DFT-PBEsol gives tetragonal TlInSSe (No. 123) (at 0.5 GPa) a DOS within ~0.2 eV of EF of 0.473 states/eV per atom and a Fermi velocity averaged over the Fermi surface of 7.590 10⁵ m/s.
Stillinger-Weber (force field) gives trigonal HgZn₃S₃Se (No. 156) an incompressibility of 82 GPa.
HSE06@PBE predicts that tetragonal GaSiTaO₆ (No. 102) (at 7.5 GPa) has a computed Eg of 4.41 eV.
DFT-PBE gives rhombohedral TlLuTe₂ (No. 166) (on the lattice of TlSbTe2) a computed Eg of 0.60 eV.
DFT-PBEsol gives trigonal HfSiC₂ (No. 156) a C13 of 105.9 GPa, a C33 of 374.8 GPa, a C44 of 8.19 GPa and a Poisson's ratio from the Hill-averaged bulk and shear moduli of 0.388.
DFT-PBEsol gives cubic MgCdAl₄O₈ (No. 216) a Poisson's ratio from the Hill-averaged bulk and shear moduli of 0.312, a vL (polycrystal) of 8.246 km/s, a transverse wave speed cT in a polycrystalline solid of 4.309 km/s and a θD from the mean sound velocity of 664.7 K.
revPBE+D3 gives a sheet of PbBi2Se4 a mean in-plane stiffness (2D Young's modulus) of 80.00 N/m.
DFT-PBEsol gives tetragonal molybdenum dioxide a formation enthalpy of -1.84 eV/atom. Experimentally, it has a formation enthalpy of -130 kcal/mol (tetragonal, TiO2 type, 298 K).
SCAN gives hexagonal Hg₂Ga (No. 189) (remark: doubtful: it includes the strain energy of another functional's geometry) a formation enthalpy of 0.14 eV/atom.
PW91 gives hexagonal BaSb₂ (No. 191) a DOS within ~0.2 eV of EF of 0.584 states/eV per atom and a Fermi velocity averaged over the Fermi surface of 4.568 10⁵ m/s.
DFT-r2SCAN predicts that orthorhombic ZrSnO₄ (No. 65) has a harmonic mean of the directional hole effective masses of 1.728 m₀.
SCAN predicts that tetragonal SRO (No. 127) has a DOS within ~0.2 eV of EF of 0.225 states/eV per atom and a largest on-site spin moment of 1.386 μB. When SrRuO3 (perovskite, Pnma) is measured, the ordered moment is 1.4 μB (for Ru, neutron diffraction).
PET-OMat-S (machine-learned potential) gives NiAs-type MoN (P63/mmc) (+0.75% biaxial strain in the (0001) plane) a strain energy of 2.040 meV per atom and an average in-plane stress (tensile positive) of 4.291 GPa.
PBE0@PBE predicts that GaAlO3 (Cm) has a computed direct band gap of 5.876 eV. In experiments on GaAlO3 (alloy, R-3c), the band gap is 6.45 eV (film, XPS energy-loss onset).
DFT-PBEsol gives GaAlSb2 (P3m1) a volume of 29.0 Å3/atom.
PET-OMat-S (machine-learned potential) gives Pb6OTe5 (C2/m) (+2.4% biaxial strain in the (001) plane) a strain energy of 4.107 meV per atom and an average in-plane stress (tensile positive) of 0.756 GPa.
DFT-PBEsol predicts that tetragonal ordered CdSe₀.₄Te₀.₆ (No. 119) (at 4 GPa) has an electron effective mass of 0.07 m₀.
PET-OMat-S (machine-learned potential) predicts that orthorhombic CoPtPdNi (No. 47) (remark: without LO-TO splitting) has a highest phonon wavenumber at q = 0 (without LO–TO splitting) of 227 cm-1.
r2SCAN+rVV10 predicts that Sr2TiLaO6 (Fm-3m) has a computed Eg of 0.00 eV.
DFT-PBE gives orthorhombic TiTa₂NbO₈ (No. 65) a ρ of 7.419 g/cm3, a mean nearest-neighbour distance of 2.031 Å, an a-axis length of 6.836 Å, a lattice constant b of 6.907 Å, a unit-cell parameter c of 5.979 Å and an avg. NN distance at the Ta site (6 neighbors) of 2.040 Å.
GFN1-xTB (tight binding) gives trigonal LiMo₃S₆ (No. 164) a C33 of 107.7 GPa and a C44 of 20.19 GPa.
EAM (force field) gives D022 TaAl3 (I4/mmm) a volume of 16.8 Å3/atom. Experiment gives it a volume of 15.75 Å³/atom (293 K, diffraction).
DFT-PBE predicts that a two-dimensional crystal of VSnS₂Se₂ has a DOS within ~0.2 eV of EF of 0.506 states/eV per atom, a spin polarisation near the Fermi level of 60.92 % and a largest on-site spin moment of 0.919 μB.
DFT-PBE gives ZrGeO4 (Cmmm) a volume of 11.5 Å3/atom. In the lab, ZrGeO4 (I41/a) shows a volume of 10.41 Å³/atom (diffraction).
DFT-PBE gives orthorhombic PtNiGe₂ (No. 26) (+2% uniaxial strain along [001]) a volume of 15.4 Å3/atom.
DFT-PBEsol gives hexagonal ordered Na₀.₅Li₀.₅Te (No. 194) (+1.5% biaxial strain in the (0001) plane, other dimensions held) a computed Eg of 0.00 eV.
rev-vdW-DF2 gives trigonal Mg₂Sb₂Te₅ (No. 164) (remark: doubtful: it includes the strain energy of another functional's geometry) a formation enthalpy of -0.44 eV/atom.
DFT-r2SCAN gives trigonal Se (P3121) (remark: doubtful) an a-axis length of 4.490 Å. Experimentally, it has a = 4.364, c = 4.959 Å (trigonal (A8)).
PET-OMat-S (machine-learned potential) gives trigonal Pb₃Zn₃TeS₂Se₃ (No. 157) (remark: without LO-TO splitting) a highest phonon wavenumber at q = 0 (without LO–TO splitting) of 283 cm-1.
revPBE predicts that cubic HfPtSi (No. 216) has an electron effective mass of 1.06 m₀.
non-SCC DFTB (tight binding) gives orthorhombic tridymite (SiO2) (C2221) (+0.5% uniaxial strain along [100]) a volume of 14.0 Å3/atom. Experimentally, unstrained SiO2 (C2221) has a volume of 15.08 Å³/atom (diffraction).
DFT (LDA) predicts that monoclinic WV₃SeTe₇ (No. 6) has a DOS within ~0.4 eV of EF of 0.675 states/eV per atom.